At the WC level, MgCu2-type ScFe2 shows a net moment of 0.8 μB per atom. Experiment gives ScFe2 (P63/mmc) a net moment of 0.773 μB/atom (at 4 K, from magnetisation isotherms, on a powder).

According to DFT-r2SCAN, CaIrO3 (Cmcm) (at 8 GPa) has a spin polarisation near the Fermi level of -70.24 %.

According to B3LYP, spinel ZnSc2O4 (+1% isotropic strain within the (001) plane) has a computed band gap of 5.2 eV.

At the DFT-PBEsol level, monoclinic Ti4N4SO (Cm) shows a computed smallest direct gap of 2.076 eV.

At the DFT-PBE level, Li2IrReO6 (R-3) (remark: doubtful: the gap is so narrow that the bands may be crossed or inverted) shows a computed band gap of 0.1 eV.

According to DFT-r2SCAN, trigonal TiNbAlC (P-3m1) (uniaxial [0001] strain of -1.5%) has a mean transverse strain of 0.356 %.

At the HSE06@PBE level, B12PbSn (P4/mmm) (at 6 GPa) shows a computed band gap of 1.4 eV.

According to MACE-MPA-0+D3(BJ) (machine-learned potential), hexagonal SnMoS4 (P-6m2) has a lowest optical phonon at the zone centre (negative if imaginary) of 27.18 cm⁻¹.

According to PBE+U, GdHfMn4 (P63/mmc) has a lattice constant a of 5.232 Å and a lattice constant c of 15.85 Å.

At the DFT-PBEsol level, orthorhombic NiCu3Al4 (Pmmm) (uniaxial [100] strain of +2.4%) shows a lattice constant a of 2.962 Å, a lattice constant b of 4.124 Å, a lattice constant c of 8.246 Å, a density of 5.890 g/cm³, a mean distance to the nearest neighbour of 2.514 Å and a shortest distance from Al to its first shell of neighbours of 2.482 Å.

According to DFT-PBEsol, monoclinic CuGaW2O8 (P2) (strained +0.75% in shear between [001] and [010]) has a computed smallest direct gap of 0.594 eV.

At the PET-MAD-S 1.6+D3(BJ) (machine-learned potential) level, rhombohedral PbHgS2 (R3m) (pressure: 4.5 GPa) shows a volume of 22 Å³ per atom.

According to DFT-PBE, ilmenite-type lithium metatantalate (R-3) (strained +5.4% in shear between [11-20] and [0001]) has a mean distance to the nearest neighbour of 1.959 Å, a shortest distance from Li to its first shell of neighbours of 2.132 Å and a longest distance from Li to its first shell of neighbours of 2.482 Å.

At the PBE+D3(BJ) level, hexagonal W3ReSe8 (P-6m2) (pressure: 6 GPa) shows a change in volume of -8.165 %.

According to rSCAN, Mn3ZnC (Pm-3m) (spins ferromagnetic) (remark: doubtful: it includes the strain energy of another functional's geometry) has an energy of formation of -0.1 eV per atom.

At the SevenNet-l3i5 (machine-learned potential) level, an atomically thin sheet of HfNbS4 (uniaxial strain of +2.4% parallel to the shortest primitive vector, no Poisson relaxation) shows an energy relative to the unstrained cell of 4.432 meV/atom and a uniaxial stress, positive in tension of 1.625 N/m.

At the revPBE level, β′-AuZn shows a density of states within about 0.2 eV of the Fermi level of 0.236 states/eV per atom and a mean Fermi velocity of 15.03 10⁵ m/s.

According to DFT (LDA), TaCrAl10 (P312) (remark: doubtful) has a density of states within about 0.4 eV of the Fermi level of 0.346 states/eV per atom.

According to vdW-DF2, B4N3P (Amm2) has a volume of 8 Å³ per atom.

According to DFT-PBEsol, CoAg3 (Pmm2) (-3% uniaxial strain along [100]) has a longest distance from Co to its first shell of neighbours of 2.817 Å and a mean transverse strain of 0.963 %.

At the DFT-PBE level, monoclinic CoFe (C2/m) (uniaxial [010] strain of +4.5%) shows a lattice constant a of 4.881 Å, a lattice constant b of 8.361 Å, a lattice constant c of 4.877 Å, a density of 8.193 g/cm³, a mean distance to the nearest neighbour of 2.433 Å and a shortest distance from Co to its first shell of neighbours of 2.423 Å. As measured, unstrained CoFe (phase not stated) has a density of 8031 kg/m³.

At the DFT (LDA) level, cubic LaNiO3 (Pm-3m) (pressure: 3 GPa) (remark: doubtful) shows a density of states within about 0.2 eV of the Fermi level of 0.288 states/eV per atom.

At the DFT-r2SCAN level, tetragonal LaMn2Si2 (I4/mmm) shows a net moment of 0.8 μB per atom. In the lab, it shows a saturation moment per atom of 0.616 μB (ThCr2Si2 type, powder, 4.2 K, at 20 kOe, Faraday method).

According to DFT-PBE, Ta2O5 (Pmmn) (-2.25% uniaxial strain along [010]) has a mean electron mass of 0.51 electron masses.

At the MACE-MPA-0 (machine-learned potential) level, YAl2InN4 (I-4m2) shows an energy of formation of -0.8 eV per atom.

According to DFT-PBE, wurtzite aluminum monophosphide has an elastic constant C33 of 168.9 GPa and an elastic constant C44 of 37.59 GPa.

At the RPBE level, hexagonal Mn3Sn (P6_3/mmc) (ISPIN = 1) (remark: doubtful: it includes the strain energy of another functional's geometry) shows an energy relative to the ferromagnetic start of 324.8 meV per Mn atom.

At the RPBE level, trigonal silver indium ditelluride (P3m1) shows a computed band gap of 0.0 eV. In experiments on AgInTe2 (I-42d), the band gap is 0.96 eV.

At the DFT-PBEsol level, hexagonal AlBC (P-6m2) shows a volume of 9 Å³ per atom.

According to DFT-PBEsol, tetragonal WMoCuAl5 (P4/mmm) (remark: doubtful) has a density of states within about 0.2 eV of the Fermi level of 0.130 states/eV per atom.

According to DFT-HSE06, monoclinic SnZnO2 (Pm) has a computed band gap of 0.8 eV.

According to GW (G0W0 from PBE), monoclinic GaY3N4 (Pm) has a computed band gap of 1.8 eV.